Computed values

rock-salt HfN was studied in r2SCAN (remark: without LO-TO splitting), where its top zone-centre optical mode equals 493 1/cm.
Within PBEsol, delafossite CuGaO2 is found to have a calculated E_g (direct) of 1.650 eV. In the lab, CuGaO2 (Pna21) shows a band gap of 1.47 eV (powder, diffuse reflectance absorption edge).
Within PBEsol, B4 ZnO is found to have a calculated E_g (direct) of 0.722 eV. In experiments on ZnO (P63mc), the band gap is 3.37 eV (wurtzite).
BPSe4 [I-4, no. 82] was studied in MACE-MPA-0 (machine-learned potential), where its minimum optical phonon frequency ω_min at the Γ point (imaginary modes negative) equals 67.57 1/cm.
antiperovskite Ti3InC (at the lattice parameters of Ti3AlC) was studied in PBEsol, where its electrical resistivity at 300 K equals 37.7 micro-ohm cm.
lanthanum scandium nitride (La3ScN) [Pm-3m, no. 221] was studied in MACE-MPA-0 (machine-learned potential), where its minimum optical phonon frequency ω_min at the Γ point (imaginary modes negative) equals 56.08 1/cm.
Within PET-OMAD-S (machine-learned potential), strontium calcium sulfide (SrCaS2) [P4/mmm, no. 123] is found to have a modulus of rigidity (Hill average) of 35.68 GPa, an aggregate Young's modulus Y (VRH) of 88.32 GPa, a highest Γ-point phonon frequency of the simulation cell of 249.8 1/cm, a mixing energy relative to CaS and SrS in the Fm-3m structure of 29.08 meV per atom, a Poisson's ratio (Voigt–Reuss–Hill average) of 0.238 and a longitudinal wave velocity of the polycrystalline aggregate of 5.660 km/s.
cadmium iridium silicide (CdIrSi3) [I4mm, no. 107] was studied in PET-MAD-S 1.6 (machine-learned potential), where its bulk modulus equals 124 GPa.
Within PBEsol, YAlNAs [P3m1, no. 156] is found to have an electron effective mass of 0.83 mₑ.
AgAl3 intermetallic [I4/mmm, no. 139] was studied in AM05, where its cell volume per atom equals 16.4 Å³ per atom.
RuTaAl2 [I4/mmm] was studied in PBEsol, where its calculated band-gap energy equals 0.00 eV.
Within PBEsol, B1 CdTe is found to have a cell volume per atom of 26.8 Å³ per atom. As measured, CdTe (F-43m) has a volume of 34.01 Å³/atom (diffraction).
Within PBEsol, scandium bismuth antimonide (Sc4Bi3Sb) [Pm-3m, no. 221] is found to have a polycrystalline transverse sound velocity of 2.108 km/s and a Debye temperature (elastic) of 236.7 K.
Within HSE06, zinc-blende InP (under uniaxial strain of -0.5% in the [111] direction) is found to have a calculated E_g (direct) of 1.311 eV. When unstrained InP (sphalerite, F-43m) is measured, the band gap is 1.35 eV (at Γ).
antifluorite Li2Te [Fm-3m, no. 225] was studied in PBEsol (remark: without LO-TO splitting), where its top zone-centre optical mode equals 308 1/cm.
hexagonal WC [P-6m2] (at 7.5 GPa) was studied in LDA, where its out-of-plane (c-axis) ρλ product equals 26.27 10⁻¹⁶ Ω m².
platinum gallium phosphide (Pt5GaP) [P4/mmm, no. 123] was studied in PBEsol, where its volumetric mass density equals 17.16 g/cm3, its mean nearest-neighbour (NN) spacing equals 2.518 Å, its a-axis length equals 3.899 Å, its lattice parameter c equals 6.848 Å and its average Ga-site bond length (12 nearest neighbors) equals 2.775 Å. Experiment gives it a = 3.897, c = 6.651 Å (tetragonal).
L10 PdAu was studied in LDA, where its calculated band-gap energy equals 0.00 eV.
Within PBEsol, 2H-SiC [P6_3mc, no. 186] (-1% equibiaxial strain in (10-10)) is found to have a calculated E_g (direct) of 3.809 eV. When unstrained SiC (cubic, F-43m) is measured, the smallest direct gap is 6.0 eV (300 K).
Within MACE-MPA-0 (machine-learned potential), NbMoCo6 intermetallic [P-6m2, no. 187] is found to have a modulus of rigidity (Hill average) of 107.3 GPa, an aggregate Young's modulus Y (VRH) of 279.1 GPa, an elastic tensor component C11 of 393.0 GPa, an elastic tensor component C12 of 161.3 GPa, an elastic tensor component C13 of 143.5 GPa and an elastic tensor component C33 of 416.4 GPa.
Within RPBE+D3, indium aluminum nitride (In2AlN3) [Imm2, no. 44] is found to have an orientationally averaged effective hole mass (harmonic average) of 0.236 mₑ.
Within PBEsol, wurtzite BP [P63mc] (+2% biaxial strain in the (0001) plane) is found to have a strain energy of 12.94 meV per atom and an average in-plane stress (tensile positive) of 8.683 GPa.
SiPt [Pmma] was studied in PBE, where its near-Fermi-level density of states (DOS, window half-width ≈ 0.2 eV) equals 0.361 states/eV per atom.
Zr2Ir intermetallic [I4/mcm, no. 140] was studied in PBE, where its near-Fermi-level density of states (DOS, window half-width ≈ 0.4 eV) equals 1.081 states/eV per atom.